{"formula": "InAl2N3", "sg": "Cc, no. 9", "case": "ε_biax = -0.75% in the (001) plane", "xc": "GGA-PBEsol", "unit-cell parameter a [angstrom]": 9.665, "b-axis length [angstrom]": 5.597, "lattice constant c [angstrom]": 6.116, "density [g/cm³]": 4.944, "average nearest-neighbor distance ⟨d_NN⟩ [angstrom]": 1.920, "minimum first-shell distance around In [angstrom]": 2.123}
{"formula": "ordered Hf0.5Zr0.25Ti0.25O2", "sg": "I-42m, no. 121", "xc": "r²SCAN", "unit-cell parameter a [angstrom]": 5.010, "lattice constant c [angstrom]": 10.41, "density [g/cm³]": 7.931, "average nearest-neighbor distance ⟨d_NN⟩ [angstrom]": 1.972}
{"formula": "ordered Sn0.125Si0.875C", "sg": "Cm, no. 8", "xc": "GGA-PBEsol", "unit-cell parameter a [angstrom]": 13.69, "b-axis length [angstrom]": 3.137, "lattice constant c [angstrom]": 10.43, "density [g/cm³]": 3.898, "average nearest-neighbor distance ⟨d_NN⟩ [angstrom]": 1.893, "lattice angle β of the conventional cell [degrees]": 128.5}
{"formula": "h-BN", "sg": "P63/mmc", "xc": "rev-vdW-DF2", "unit-cell parameter a [angstrom]": 2.512, "lattice constant c [angstrom]": 6.585, "density [g/cm³]": 2.291, "average nearest-neighbor distance ⟨d_NN⟩ [angstrom]": 1.450, "minimum first-shell distance around N [angstrom]": 1.450, "largest N–ligand distance in the first coordination shell [angstrom]": 1.450, "observed": "a = 2.504, c = 6.661 Å (hexagonal (layered)), density = 2.26 g/cm³ (hexagonal)"}
{"formula": "B2 CoFe", "sg": "Pm-3m, no. 221", "case": "uniaxial strain ∥ [111]: +1%", "xc": "GGA-PBEsol", "unit-cell parameter a [angstrom]": 2.804, "density [g/cm³]": 8.645, "average nearest-neighbor distance ⟨d_NN⟩ [angstrom]": 2.422, "minimum first-shell distance around Fe [angstrom]": 2.422, "largest Fe–ligand distance in the first coordination shell [angstrom]": 2.448, "avg. transverse strain ε_T [%]": -0.230, "observed": "unstrained CoFe (wairauite, Pm-3m): density = 8.23 g/cm³ (calculated from X-ray cell); unstrained CoFe (B2, Pm-3m): a = 2.85 Å (298 K)"}
{"formula": "Ti2IrPdSi4", "sg": "Pm", "case": "-0.75% uniaxial strain along [010]", "xc": "r²SCAN", "unit-cell parameter a [angstrom]": 4.777, "b-axis length [angstrom]": 3.868, "lattice constant c [angstrom]": 6.390, "density [g/cm³]": 7.244, "average nearest-neighbor distance ⟨d_NN⟩ [angstrom]": 2.458, "minimum first-shell distance around Ir [angstrom]": 2.395}
{"formula": "AlB6N7", "sg": "Fmm2, no. 42", "xc": "r2SCAN+D3(BJ)", "unit-cell parameter a [angstrom]": 6.465, "b-axis length [angstrom]": 18.25, "lattice constant c [angstrom]": 4.447, "density [g/cm³]": 2.404, "average nearest-neighbor distance ⟨d_NN⟩ [angstrom]": 1.461}
{"formula": "CdZnSnO4", "sg": "Pmc21, no. 26", "case": "at p = 4 GPa", "xc": "GGA-PBE", "unit-cell parameter a [angstrom]": 3.160, "b-axis length [angstrom]": 5.361, "lattice constant c [angstrom]": 9.962, "density [g/cm³]": 7.093, "average nearest-neighbor distance ⟨d_NN⟩ [angstrom]": 2.083, "minimum first-shell distance around Cd [angstrom]": 2.189}
{"formula": "Y2ScInN4", "sg": "I-4m2", "case": "+1.5% biaxial strain in the (001) plane", "xc": "GGA-PBE", "unit-cell parameter a [angstrom]": 4.865, "lattice constant c [angstrom]": 9.366, "density [g/cm³]": 5.898, "average nearest-neighbor distance ⟨d_NN⟩ [angstrom]": 2.317, "minimum first-shell distance around N [angstrom]": 2.247, "largest N–ligand distance in the first coordination shell [angstrom]": 2.436}
{"formula": "BaCaNb2O6", "sg": "P4/mmm", "xc": "GGA-PBEsol", "unit-cell parameter a [angstrom]": 4.029, "lattice constant c [angstrom]": 8.047, "density [g/cm³]": 5.838, "average nearest-neighbor distance ⟨d_NN⟩ [angstrom]": 2.166, "minimum first-shell distance around Ca [angstrom]": 2.790, "largest Ca–ligand distance in the first coordination shell [angstrom]": 2.849}
{"formula": "Fe2SbTe", "sg": "P-6m2, no. 187", "xc": "GGA-PBEsol", "unit-cell parameter a [angstrom]": 3.968, "lattice constant c [angstrom]": 4.936, "density [g/cm³]": 8.907, "average nearest-neighbor distance ⟨d_NN⟩ [angstrom]": 2.533, "minimum first-shell distance around Sb [angstrom]": 2.603, "largest Sb–ligand distance in the first coordination shell [angstrom]": 2.603}
{"formula": "Br2Cl3F3", "sg": "Cm", "case": "+0.75% biaxial strain in the (001) plane", "xc": "PBE+D3(BJ)", "unit-cell parameter a [angstrom]": 8.740, "b-axis length [angstrom]": 6.679, "lattice constant c [angstrom]": 6.456, "density [g/cm³]": 2.850, "average nearest-neighbor distance ⟨d_NN⟩ [angstrom]": 2.088, "minimum first-shell distance around Br [angstrom]": 1.854}
{"formula": "LiSbS2", "sg": "P3m1, no. 156", "xc": "r²SCAN", "unit-cell parameter a [angstrom]": 4.572, "lattice constant c [angstrom]": 5.652, "density [g/cm³]": 3.129, "average nearest-neighbor distance ⟨d_NN⟩ [angstrom]": 2.511, "closest interatomic contact involving lithium [angstrom]": 2.639}
{"formula": "HfZrO4", "sg": "P-4m2", "case": "-1% biaxial strain in the (001) plane", "xc": "GGA-PBE", "unit-cell parameter a [angstrom]": 3.569, "lattice constant c [angstrom]": 5.278, "density [g/cm³]": 8.240, "average nearest-neighbor distance ⟨d_NN⟩ [angstrom]": 2.062, "minimum first-shell distance around O [angstrom]": 2.056, "largest O–ligand distance in the first coordination shell [angstrom]": 2.067}
{"formula": "TaSi5C6", "sg": "P3m1", "xc": "GGA-PBEsol", "unit-cell parameter a [angstrom]": 3.115, "lattice constant c [angstrom]": 15.64, "density [g/cm³]": 4.971, "average nearest-neighbor distance ⟨d_NN⟩ [angstrom]": 1.908}
{"formula": "tritin tetranitride (Sn3N4)", "sg": "P31c, no. 159", "case": "uniaxial strain ∥ [1-100]: +2.4%", "xc": "GGA-PBEsol", "unit-cell parameter a [angstrom]": 9.250, "lattice constant c [angstrom]": 6.546, "density [g/cm³]": 5.740, "average nearest-neighbor distance ⟨d_NN⟩ [angstrom]": 2.034, "minimum first-shell distance around Sn [angstrom]": 2.027, "largest Sn–ligand distance in the first coordination shell [angstrom]": 2.070, "observed": "unstrained Sn3N4 (γ, spinel, Fd-3m): density = 7.42 g/cm³"}
{"formula": "MnP-type vanadium monoarsenide", "sg": "Pnma, no. 62", "case": "ε_biax = +2% in the (010) plane", "xc": "GGA-PBE", "unit-cell parameter a [angstrom]": 5.984, "b-axis length [angstrom]": 3.276, "lattice constant c [angstrom]": 6.397, "density [g/cm³]": 6.665, "average nearest-neighbor distance ⟨d_NN⟩ [angstrom]": 2.457, "minimum first-shell distance around V [angstrom]": 2.457, "observed": "VAs (Pnma): a = 5.85, b = 3.366, c = 6.289 Å (powder X-ray diffraction, on the paper's own axes); unstrained VAs (Pnma): density = 6.28 g/cm³"}
{"formula": "4H-barium ruthenium trioxide", "sg": "P63/mmc, no. 194", "xc": "GGA-PBEsol", "unit-cell parameter a [angstrom]": 5.675, "lattice constant c [angstrom]": 9.439, "density [g/cm³]": 7.225, "average nearest-neighbor distance ⟨d_NN⟩ [angstrom]": 2.152, "minimum first-shell distance around O [angstrom]": 1.976, "largest O–ligand distance in the first coordination shell [angstrom]": 1.988, "observed": "a = 5.729, c = 9.5 Å (4H)"}
{"formula": "Mo4Se7S", "case": "sheet", "xc": "GGA-PBEsol", "unit-cell parameter a [angstrom]": 6.503, "average nearest-neighbor distance ⟨d_NN⟩ [angstrom]": 2.473, "thickness t measured between outermost atomic centres [angstrom]": 3.374, "minimum first-shell distance around Mo [angstrom]": 2.390, "largest Mo–ligand distance in the first coordination shell [angstrom]": 2.521}
{"formula": "Dy4VFe3Sn7", "sg": "Pmm2, no. 25", "xc": "GGA-PBE", "unit-cell parameter a [angstrom]": 4.454, "b-axis length [angstrom]": 4.515, "lattice constant c [angstrom]": 16.92}
{"formula": "SmRuSi", "sg": "P4/nmm, no. 129", "case": "ε_biax = +1.6% in the (001) plane", "xc": "GGA-PBEsol", "unit-cell parameter a [angstrom]": 4.271, "lattice constant c [angstrom]": 6.584, "density [g/cm³]": 7.729, "average nearest-neighbor distance ⟨d_NN⟩ [angstrom]": 2.626, "minimum first-shell distance around Ru [angstrom]": 2.416, "largest Ru–ligand distance in the first coordination shell [angstrom]": 2.416, "observed": "unstrained SmRuSi (P4/nmm): a = 4.183, c = 6.686 Å (diffraction)"}
{"formula": "K2Na3Ag3Se4", "sg": "Cm, no. 8", "case": "ε_biax = +2% in the (001) plane", "xc": "GGA-PBE", "unit-cell parameter a [angstrom]": 17.98, "b-axis length [angstrom]": 4.732, "lattice constant c [angstrom]": 9.706, "density [g/cm³]": 3.667, "average nearest-neighbor distance ⟨d_NN⟩ [angstrom]": 2.788, "minimum first-shell distance around Se [angstrom]": 2.480}
{"formula": "RuO2", "sg": "P42/mnm", "xc": "GGA-PBEsol", "unit-cell parameter a [angstrom]": 4.466, "lattice constant c [angstrom]": 3.094, "density [g/cm³]": 7.160, "average nearest-neighbor distance ⟨d_NN⟩ [angstrom]": 1.934, "closest interatomic contact involving ruthenium [angstrom]": 1.934, "observed": "a = 4.49, c = 3.106 Å, density = 6970 kg/m³ (tetragonal, 298 K)"}
{"formula": "CoHf3O4F6", "sg": "Fm-3m, no. 225", "xc": "PBE+U", "unit-cell parameter a [angstrom]": 10.73}
{"formula": "europium(II) metaborate (EuB2O4)", "sg": "Pbcn, no. 60", "xc": "PBE+U", "unit-cell parameter a [angstrom]": 12.12, "b-axis length [angstrom]": 4.389, "lattice constant c [angstrom]": 6.761, "observed": "a = 12.063, b = 4.343, c = 6.593 Å (diffraction, on the paper's own axes)"}
{"formula": "rubidium tetrachloropalladate(II) (Rb2PdCl4)", "sg": "P4/mmm, no. 123", "case": "ε_biax = +2.4% in the (001) plane", "xc": "GGA-PBE", "unit-cell parameter a [angstrom]": 7.513, "lattice constant c [angstrom]": 4.369, "density [g/cm³]": 2.822, "average nearest-neighbor distance ⟨d_NN⟩ [angstrom]": 2.657, "minimum first-shell distance around Pd [angstrom]": 2.339, "largest Pd–ligand distance in the first coordination shell [angstrom]": 2.339, "observed": "unstrained Rb2PdCl4 (P4/mmm): a = 7.228, c = 4.34 Å (quoted from Marchée and van Rosmalen)"}
{"formula": "bcc titanium", "case": "at p = 1.5 GPa", "xc": "GGA-PBE", "unit-cell parameter a [angstrom]": 3.235, "density [g/cm³]": 4.696, "average nearest-neighbor distance ⟨d_NN⟩ [angstrom]": 2.802, "minimum first-shell distance around Ti [angstrom]": 2.802, "largest Ti–ligand distance in the first coordination shell [angstrom]": 2.802, "(V − V_0)/V_0 [%]": -1.355, "observed": "Ti (bcc, Im-3m) at ambient pressure: a = 3.32 Å; Ti (β, bcc, Im-3m) at ambient pressure: density = 4.4 g/cm³ (high-temperature phase)"}
{"formula": "YRh3C", "sg": "Pm-3m", "case": "+1.5% uniaxial strain along [111]", "xc": "GGA-PBEsol", "unit-cell parameter a [angstrom]": 4.129, "density [g/cm³]": 9.662, "average nearest-neighbor distance ⟨d_NN⟩ [angstrom]": 2.232, "minimum first-shell distance around Rh [angstrom]": 2.065, "largest Rh–ligand distance in the first coordination shell [angstrom]": 2.065, "avg. transverse strain ε_T [%]": -0.471, "observed": "unstrained YRh3C (Pm-3m): a = 4.126 Å (powder)"}
{"formula": "aluminum(III) oxide (Al2O3)", "sg": "R3m, no. 160", "xc": "GGA-PBE", "unit-cell parameter a [angstrom]": 3.035, "lattice constant c [angstrom]": 17.50, "density [g/cm³]": 3.639, "average nearest-neighbor distance ⟨d_NN⟩ [angstrom]": 1.883, "observed": "Al2O3 (phase not stated): density = 3.96 g/cm³ (whiskers)"}
{"formula": "ordered Mo0.5W0.5N", "sg": "P-3m1, no. 164", "case": "uniaxial strain ∥ [0001]: -3.6%", "xc": "GGA-PBE", "unit-cell parameter a [angstrom]": 2.890, "lattice constant c [angstrom]": 5.539, "density [g/cm³]": 12.76, "average nearest-neighbor distance ⟨d_NN⟩ [angstrom]": 2.166, "minimum first-shell distance around W [angstrom]": 2.163, "largest W–ligand distance in the first coordination shell [angstrom]": 2.163}
{"formula": "KMnZrF7", "sg": "Cmcm, no. 63", "xc": "PBE+U", "unit-cell parameter a [angstrom]": 6.761, "b-axis length [angstrom]": 10.98, "lattice constant c [angstrom]": 8.340}
{"formula": "Au3Mg", "sg": "Pm-3m, no. 221", "xc": "GGA-PBEsol", "unit-cell parameter a [angstrom]": 4.075, "density [g/cm³]": 15.10, "average nearest-neighbor distance ⟨d_NN⟩ [angstrom]": 2.881}